PBEsol predicts that BaSrHfTiO6 in #82 (remark: doubtful) has a hole mass (harmonic mean over directions) of 1.295 m_e.

LDA predicts that VNbC2 in P-6m2 has a density of states within about 0.4 eV of the Fermi level of 0.822 states/eV per atom and a largest spin moment on one atom of 0.001 μB.

r²SCAN predicts that CuAl7 in C2/m has a lattice constant a of 12.04 Å, a lattice constant b of 2.797 Å and a lattice constant c of 9.240 Å.

HSE06 predicts that a (001)-oriented film of RbBH4 (about 10 Å thick (on the ordered crystal's own axes), with F for the outermost H) has an ionization energy of 7.4 eV.

PBE predicts that Na2LiNi3O6 in P-1 has a net magnetic moment of 0.2 μB/atom.

r2SCAN+D3(BJ) predicts that a 2D sheet of TiSSe in #156 (5 layers) has a density of states within about 0.2 eV of the Fermi level of 0.137 states/eV per atom.

PET-OMat-S+D3(BJ) (machine-learned potential) predicts that perovskite CsCaCl3 has a volume of 31 Å³/atom.

PET-OMAD-S (machine-learned potential) predicts that the (0001) face of intermetallic WPb2 in #180 (12.7 Å film) has a surface energy of 0.5 J/m2.

PBE gives W3PdGe2Si3 in #42 a mean distance from Pd to its 10 nearest neighbours of 2.710 Å.

HSE06@PBE predicts that WMoSe2S2 in #156 has a calculated widest gap near the Fermi level of 1.077 eV and a calculated gap between filled and empty levels of 1.077 eV. In the lab, WMoSe2S2 (alloy, P63/mmc) shows an optical gap of 1.74 eV (nanostructure, UV-Vis absorbance).

PBEsol gives the (1 0 0) face of tin silicide SnSi2 in #119 (4.1 Å film, hydrogen-capped) a surface energy relative to the bulk and H2 molecules of 0.236 J/m².

PBEsol gives Se substituting for Te (next to 2 Pb and 4 Sn) in PbSnTe2 in P4/mmm (1 in 16) a calculated gap between filled and empty levels of 0.000 eV.

r²SCAN predicts that the (0001) face of intermetallic ThCd3 in #194 (9.8 Å film) has a mean distance to the nearest neighbour of 3.057 Å, a distance between the film's outermost nuclei of 7.516 Å and a shortest distance between two atoms of 2.997 Å.

PBE predicts that chalcopyrite CuGaS2 has a volume of 19 Å³/atom. In experiments on it, the volume is 18.72 Å³/atom (diffraction).

HSE06@PBE gives the (0001) face of alpha-Ga2O3 in #167 (11.2 Å film) a calculated smallest direct gap of 4.576 eV. Experimentally, bulk Ga2O3 (α (corundum), R-3c) has a smallest direct gap of 5.3 eV.

PET-OMat-S (machine-learned potential) gives a substitutional platinum atom (Pt_Au) in Au in #225 (1 in 27) a substitution energy of 0.0 eV.

r2SCAN+rVV10 gives a copper dopant on a zinc site (Cu_Zn) in a sheet of magnesium manganese zinc chloride MgMnZn2Cl8 (1 in 6) (remark: doubtful: the moment doesn't fit the electron count, so bands are partly filled on this k-mesh) a net spin moment of the cell of 15.88 μB and a largest spin moment on one atom of 4.416 μB.

PBEsol gives intermetallic W2CoNi in #47 a density of states within about 0.4 eV of the Fermi level of 0.779 states/eV per atom.

BLYP gives a platinum dopant on an iridium site (Pt_Ir) in intermetallic IrSn2 in #225 (12.5% Pt) (remark: doubtful) a density of states within about 0.4 eV of the Fermi level of 0.444 states/eV per atom.

PBEsol predicts that orthorhombic PdGe has a formation energy of -0.5 eV/atom.

PBE0@PBE predicts that the barium calcium zirconium oxide BaCaZr2O6 in #225 has a calculated band gap of 5.8 eV.

LDA predicts that a 2D sheet of 2H-WS2 in #194 (2 layers) has an electron affinity of 4.1 eV. In experiments on WS2 (R3m), the electron affinity is 3.62 eV (film, 1 layer, inverse photoemission with UPS).

r²SCAN predicts that a zinc dopant on a gallium site (Zn_Ga) in intermetallic Li2IrGa in #216 (1 in 8) has a substitution energy of 0.9 eV.

PBE+D3 predicts that the (11-20) surface of RbLaO2 in R-3m (3.8 Å film) (remark: doubtful: it includes the strain energy of another functional's geometry) has a surface energy of 0.8 J/m2.